DFT results

Ge2 N8 Si1 Sn3 (Cm, #8) / HLE16 (remark: doubtful) / ε∞ (isotropic average): 6.603 / orientationally averaged refractive index in the long-wavelength limit: 2.570
lutetium(III) fluoride (Pm-3m, #221) / PBEsol / ε∞ (isotropic average): 2.031 / orientationally averaged refractive index in the long-wavelength limit: 1.425 / optical birefringence (extraordinary minus ordinary): 0.000 [measured: LuF3 (Pnma): electronic permittivity 2.453 (along c, 295 K, polarized infrared reflectance), refractive index 1.525 (at 589 nm)]
Ag1 Ba1 Cu1 S1 Se1 (C2/m, #12) / PBEsol (remark: doubtful) / ε∞ (isotropic average): 8.636 / orientationally averaged refractive index in the long-wavelength limit: 2.939
ordered Mg₀.₇₅Zn₀.₂₅Se (P-43m, #215) / PBEsol / ε∞ (isotropic average): 5.324 / orientationally averaged refractive index in the long-wavelength limit: 2.308 / optical birefringence (extraordinary minus ordinary): 0.000
ordered BaS₀.₂₅Se₀.₇₅ (Pmmm, #47) / PBEsol / ε∞ (isotropic average): 5.373 / orientationally averaged refractive index in the long-wavelength limit: 2.318
Li4Si2Se5S (Cm) / PBEsol / ε∞ (isotropic average): 5.211 / orientationally averaged refractive index in the long-wavelength limit: 2.283
K1 Nb1 O9 Rb2 Ta2 (P3m1, #156) / r²SCAN / ε∞ (isotropic average): 4.838 / orientationally averaged refractive index in the long-wavelength limit: 2.200 / optical birefringence (extraordinary minus ordinary): -0.065
Al7 As1 Ga1 P7 (Cm, #8) / r²SCAN+D3(BJ) / ε∞ (isotropic average): 7.661 / orientationally averaged refractive index in the long-wavelength limit: 2.768
GeN3Br (P21/m) / PBEsol / ε∞ (isotropic average): 4.822 / orientationally averaged refractive index in the long-wavelength limit: 2.196
wolframite-type gallium orthotantalate / r²SCAN / ε∞ (isotropic average): 4.635 / orientationally averaged refractive index in the long-wavelength limit: 2.153
O4 Se1 Te1 (C222₁, #20) / PBEsol / ε∞ (isotropic average): 5.923 / orientationally averaged refractive index in the long-wavelength limit: 2.434
Be4 Cd1 Te8 Zn3 (P3m1, #156) / SG4 / ε∞ (isotropic average): 8.216 / orientationally averaged refractive index in the long-wavelength limit: 2.866